DFT results

According to DFT-PBEsol, monoclinic Ga5P2As2Sb (Cm) (-1% (001) biaxial strain) has a volume of 22.3 Å³/atom.
According to MACE-MPA-0+D3(BJ) (machine-learned potential), orthorhombic Ag5F3I2 (Immm) (under an applied pressure of 4.5 GPa) has a volume of 18.0 Å³/atom.
At the GFN1-xTB (tight binding) level, Ga5AlN6 (R3) (-1.6% biaxial strain in the (0001) plane) shows a volume of 12.5 Å³/atom.
According to PBEsol+D3, Ga2SeS (P63mc) (+2% uniaxial strain along [1-100]) has a volume of 22.6 Å³/atom.
According to DFT-PBE, tetragonal TaLuO4 (P-4m2) has a volume of 11.5 Å³/atom. When TaLuO4 (P2/c) is measured, the volume is 11.92 Å³/atom (diffraction).
According to MACE-MPA-0 (machine-learned potential), BaSrRu2O6 (Amm2) (-0.75% biaxial strain in the (100) plane) has a volume of 13.1 Å³/atom.
According to PET-MAD-S 1.6 (machine-learned potential), AlBP2 (R3m) has a volume of 15.9 Å³/atom.
According to PBE+D3, rock-salt RbBr (Fm-3m) has a volume of 43.1 Å³/atom. When RbBr (Fm-3m) is measured, the volume is 40.65 Å³/atom (diffraction).
At the SevenNet-0 (machine-learned potential) level, rhombohedral CrNb2Hf2N5 (R3m) shows a volume of 10.9 Å³/atom.
According to DFT-PBE, MgZnSe2 (P3m1) has a volume of 25.2 Å³/atom.
According to SevenNet-0 (machine-learned potential), PtPdNi2 (C2/m) has a volume of 13.5 Å³/atom.
At the DFT-PBEsol level, perovskite MnRbF3 (Pm-3m) shows a volume of 14.9 Å³/atom.
According to DFT-PBEsol, rhombohedral In3AlNSb3 (R3m) (-1.2% (0001) biaxial strain) has a volume of 26.6 Å³/atom.
According to DFT-PBE, Dy2Co3Si5 (C2/c) has a volume of 14.8 Å³/atom. In experiments on it, the volume is 14.69 Å³/atom (diffraction).
At the DFT (LDA) level, tetragonal TiO2 (P4_2/nmc) shows a volume of 9.3 Å³/atom. As measured, TiO2 (P42/mnm) has a volume of 10.41 Å³/atom (diffraction).
According to SevenNet-l3i5 (machine-learned potential), tetragonal MnIr (P4/mmm) (-2.4% (001) biaxial strain) has a volume of 12.7 Å³/atom. In the lab, unstrained MnIr (P4/mmm) shows a volume of 13.53 Å³/atom (diffraction).